Calculations on ordered Mg0.5Hg1.5GeSe4 (space group No. 5) (ε_biax = +1.6% in the (001) plane) with r2SCAN yield an electron band mass of 0.11 m_0.
With LDA (VWN), we obtain for ordered W0.5Mo0.5SSe (space group No. 187) (uniaxial strain ∥ [1-100]: +1.5%) (remark: doubtful) an electron band mass of 0.52 m_0.
Calculations on Lu2MgO4 (space group No. 139) with LAK (remark: doubtful) yield an electron band mass of 0.51 m_0.
With PBEsol, we obtain for Al3Ga2PAs4 (space group R3m) an electron band mass of 0.34 m_0.
Calculations on m-HfO2 with GLLB-SC yield an electron band mass of 1.62 m_0.
With PBE+U, we obtain for AlScCu2O4 (space group No. 12) (using the Cu2InAlO4 cell parameters) an electron band mass of 0.56 m_0.
Calculations on ordered Ba0.5Sr0.5ZrO3 (space group No. 123) with PBEsol yield an electron band mass of 0.49 m_0.
With r2SCAN, we obtain for Ti2Si3C5 (space group P3m1) (at 2 GPa) an electron band mass of 0.69 m_0.
With r2SCAN, we obtain for ordered Si0.5Ge0.5O2 (space group No. 14) an electron band mass of 0.38 m_0.
Calculations on HfAl2CaO6 (space group No. 121) with r2SCAN yield an electron band mass of 1.03 m_0.
With PBE, we obtain for Al2InN3 (space group No. 8) (ε_biax = -1.6% in the (100) plane) an electron band mass of 0.23 m_0.
With PBEsol, we obtain for Ga5InN6 (space group No. 157) (ε_biax = -1% in the (10-10) plane) an electron band mass of 0.15 m_0.
Calculations on PbSnSTe (space group R3m) with PBEsol (remark: doubtful: the gap is so narrow that the bands may be inverted) yield an electron band mass of 0.12 m_0.
Calculations on ordered CdSe0.25Te0.75 (space group No. 25) (biaxially strained by -4.5% in the (100) plane, cell otherwise fixed) with r2SCAN yield an electron band mass of 0.10 m_0.
With PBE, we obtain for cubic CdSe (space group No. 216) (biaxially strained by +2% in the (001) plane, cell otherwise fixed) an electron band mass of 0.04 m_0. Measurements on CdSe (F-43m) find an electron mass of 0.119 m_e (film, doped, 10.5 nm, 4.2 K, cyclotron resonance).
With LDA, we obtain for InScSi2O7 (space group No. 5) an electron band mass of 0.54 m_0.
Calculations on a two-dimensional structure of PbCl2 (using the PbBr2 cell parameters) with LDA yield an electron band mass of 0.40 m_0.
With PW91, we obtain for LuLaO3 (space group No. 167) (remark: doubtful) an electron band mass of 4.52 m_0.
With PBEsol, we obtain for Cs4CdPb3Br12 (space group Im-3m) (+1.2% biaxial strain in the (001) plane) an electron band mass of 0.28 m_0.
Calculations on Al2ScLaO6 (space group No. 123) with RPBE yield an electron band mass of 0.87 m_0.
Calculations on K2SeBr6 (space group No. 225) with PBEsol+D3(BJ) yield an electron band mass of 0.25 m_0.
With PBE+D3(BJ), we obtain for Be3HgS4 (space group No. 156) an electron band mass of 0.35 m_0.
With r2SCAN, we obtain for a two-dimensional structure of BiSbSe3 (biaxially strained in plane by +1.2%) an electron band mass of 0.13 m_0.
Calculations on PbCd5S6 (space group No. 8) (using the Cd5HgS6 cell parameters) with PBE+D3 yield an electron band mass of 0.31 m_0.
Calculations on ordered Li4Ba0.5Sr0.5B2O6 (space group No. 65) with PBE+D3(BJ) yield an electron band mass of 0.62 m_0.
With LDA, we obtain for Al2Ga4P3As3 (space group No. 115) an electron band mass of 0.32 m_0.
With WC, we obtain for VLiF3 (space group No. 148) (ε_biax = +1% in the (0001) plane) (remark: doubtful) an electron band mass of 4.72 m_0.
Calculations on half-Heusler NiHfSi with LDA yield an electron band mass of 0.60 m_0.
Calculations on ordered GaP0.6As0.4 (space group No. 160) with vdW-DF-C09 yield an electron band mass of 0.07 m_0.
With r2SCAN, we obtain for TiO2 (space group No. 62) (under +0.75% shear between [100] and [010]) an electron band mass of 2.26 m_0. Experimentally, unstrained TiO2 (anatase, I41/amd) has an electron mass of 1 m_e (approximate).
Calculations on NbYO4 (space group No. 65) with PBE yield an electron band mass of 0.90 m_0.
With r2SCAN+D3(BJ)-ATM+SOC, we obtain for cubic LaAlO3 (space group No. 221) an electron band mass of 0.55 m_0.